double perovskite TbNaCs₂Cl₆ was studied in HSE06 hybrid DFT (remark: 4f levels left out), where its computed bandgap equals 6.5 eV. As measured, TbNaCs2Cl6 (Fm-3m) has an optical gap of 5.08 eV (nanostructure, UV-vis absorption).
Within HSE06 hybrid DFT, monoclinic MoTaO₅ (space group No. 15) is found to have a computed bandgap of 1.8 eV.
Within r2SCAN meta-GGA, a cubic SnMn₃C(100) slab (space group No. 221) (remark: on the Mn2C side of (100), next to Mn) is found to have a r2SCAN activation energy for CH₄ dissociation from the gas phase of 1.365 eV, a r2SCAN energy of CH₄ fragments coadsorbed on neighboring sites of 0.62 eV and an energy of the CH₄ dissociation transition state with the r2SCAN functional of 1.36 eV.
Within r2SCAN meta-GGA, Ba7ZnTa32O88 (space group P312) is found to have a theoretical density of 8.01 g cm⁻³, a signed distance to the hull of all other phases (positive above) of 18 meV per atom and an energy of cohesion of 7.21 eV atom⁻¹.
orthorhombic Cu₂La₃Si₃ (space group No. 63) was studied in r2SCAN meta-GGA, where its mean E_vac for a set of vacancies equals 1.33 eV.
Within r²SCAN+rVV10, hexagonal WZr₅ (space group No. 187) is found to have a theoretical density of 8.02 g cm⁻³, a signed distance to the hull of all other phases (positive above) of 272 meV per atom, an energy of cohesion of 6.14 eV atom⁻¹ and a Fermi-level density of states of 0.73 per eV per atom.
orthorhombic RuHfGe₂ (space group No. 55) was studied in DFT (PBEsol), where its volume equals 16 Å^3/atom.
an orthorhombic AlCuPt₃(010) slab (space group No. 63) was studied in r2SCAN meta-GGA, where its surface formation energy equals 1.7 J/m².